1. YRhAl4Ge2 (R-3m), Co substituting for Rh, 1 in 4: r²SCAN+rVV10 density of states within about 0.4 eV of the Fermi energy 0.256 states/eV per atom
2. Ni2K3F7 (I4/mmm, No. 139), O dopant on a F site (O(F)) (site 3 of 3), 1 in 14: LDA+U (remark: not the ground state) total magnetization of the cell 9 μB, largest single-site spin moment (m_max) 1.910 μB
3. Ir4Sc2Mg2B (I4/mmm, No. 139), N dopant on a B site (N(B)), 1 in 4: PBEsol substitution energy 1.35 eV
4. Mg2ZrTi (P4mm), (110) surface, 4.2 Å film: r²SCAN work function φ 3.42 eV
5. Ti2IrGe2 (P4/mnc), (100) surface, 12.8 Å film: PBEsol work function φ 3.97 eV
6. ordered W0.8Mo0.2 (I4/m, No. 87): r²SCAN+rVV10 volume per atom 15.7 Å³ per atom
7. Sn2Pb4S3Te3 (P3m1, No. 156), Li dopant on a Sn site (Li(Sn)) (next to 3 S and 3 Te), 1 in 6: r²SCAN+rVV10 substitution energy -1.25 eV
8. NbSeBr3 (P2/c, No. 13), neutral Nb self-interstitial (Nb(i)), 40-atom cell, from the pure elements: r²SCAN+D3(BJ)-ATM E_f 0.39 eV
9. AlGa7P4As4 (R3m, No. 160): PBEsol K_0 77 GPa
10. In4PAsSb2 (Amm2, No. 38): r²SCAN E_form -0.27 eV per atom
11. Al2B4N5P (R3): PET-MAD-S 1.6+D3(BJ) (machine-learned potential) K_0 106 GPa
12. TiSi2 (P2_1/m, No. 11): PET-OMat-S (machine-learned potential) volume per atom 14.4 Å³ per atom; vs experimental value: TiSi2 (Fddd): volume 14.14 Å³/atom (diffraction)
13. WTaSSe3 (P-3m1, No. 164), neutral Cu at an interstitial site (Cu(i)), 36-atom cell, from the pure elements: LDA (remark: doubtful: it includes the strain energy of another functional's geometry) E_f 0.44 eV
14. NaSc2NbN4 (Fmm2): r²SCAN electron effective mass 1.52 mₑ
15. In2CuPd8 (100) surface (C2/m, No. 12), 6.7 Å film: r²SCAN surface formation energy 1.45 J m⁻²
16. Li2O (P42/mnm), N substituting for O, 1 in 8: LDA total magnetization of the cell 1 μB, largest single-site spin moment (m_max) 0.640 μB
17. LaSr2Te3, (11-20)-oriented film, about 9 Å thick ({110} on the underlying cubic axes), with Pb for the outermost Sr: PBEsol work function φ 3.77 eV
18. IrNaS2 (R-3m, No. 166): WC calculated largest E_g near the Fermi energy 0.917 eV, calculated energy gap between occupied and unoccupied states 0.917 eV
19. SnGe3Si6 (Imm2), neutral Ge vacancy (site 3 of 3), 30-atom cell, from the pure elements: vdW-DF2 (remark: doubtful: it includes the strain energy of another functional's geometry) E_f -0.17 eV
20. Nb2ScBa3O9 (P-3m1, No. 164), neutral missing O atom (v(O)) (next to 1 Nb and 1 Sc), 30-atom cell: optPBE-vdW density of states within about 0.4 eV of the Fermi energy 0.300 states/eV per atom
21. BiSc3S6 (P2_1/m, No. 11): PBEsol transverse wave speed c_T in a polycrystalline solid 2.926 km/s, Debye temperature from elastic constants 357.0 K
22. Ni8Y3La (Cm, No. 8), neutral missing Ni atom (v(Ni)) (site 1 of 4), 36-atom cell, from the pure elements: PBEsol E_f 1.73 eV
23. Sn5Se5S (C2/m), (100) surface, 12.2 Å film: r²SCAN+SOC density of states within about 0.2 eV of the Fermi energy 0.497 states/eV per atom
24. ordered W0.75Mo0.25 (P4/nmm, No. 129): r²SCAN+SOC density of states within about 0.2 eV of the Fermi energy 0.448 states/eV per atom